compound & space group & case & method & remark & highest optical phonon frequency at Γ [1/cm] & observed \\
\hline
Sc2CuLiS4 & I-42m & - & SevenNet-0 (machine-learned potential) & without LO-TO splitting & 315 & - \\
Ta2O5 & Pmmn & on the lattice of V2O5 & rVV10 & without LO-TO splitting & 1081 & - \\
ZnPt2Ba2 & R-3m & on the lattice of Ba2Rh2Zn & PBEsol & without LO-TO splitting & 178 & - \\
Zr2CAs & P63/mmc & - & PBEsol & without LO-TO splitting & 511 & - \\
GaIn5AsPSb4 & Cm & +1% uniaxial strain along [100], other dimensions held & r²SCAN & without LO-TO splitting & 290 & - \\
Mg2Cd3SSe4 & R3m & - & r²SCAN & without LO-TO splitting & 314 & - \\
AuPdRhZr & Pmmm & +1.6% uniaxial strain along [010] & PBEsol & without LO-TO splitting & 198 & - \\
Sc2O3 & R-3 & - & PBEsol & without LO-TO splitting & 647 & Sc2O3 (Ia-3): highest zone-centre phonon = 669 cm⁻¹ (powder, Raman) \\
TiIn2MgO6 & R3 & - & HSE06 & without LO-TO splitting & 690 & - \\
Cs2ZnCl2Br2 & I4/mmm & on the lattice of Cs2CdCl2Br2 & PBEsol & without LO-TO splitting & 205 & - \\
CsKO & P4/nmm & - & PBEsol & without LO-TO splitting & 342 & - \\
Bi2Zn2NaK & P4mm & - & r²SCAN & without LO-TO splitting & 167 & - \\
RbCsBr2F2 & I4mm & at 4 GPa & r²SCAN & without LO-TO splitting & 310 & - \\
Nb4TaCN4 & P3m1 & - & MACE-MPA-0 (machine-learned potential) & without LO-TO splitting & 545 & - \\
CuNi2Mo & P4/mmm & - & PBEsol & without LO-TO splitting & 281 & - \\
Sc2TeSe3 & P-4m2 & - & SevenNet-0 (machine-learned potential) & without LO-TO splitting & 180 & - \\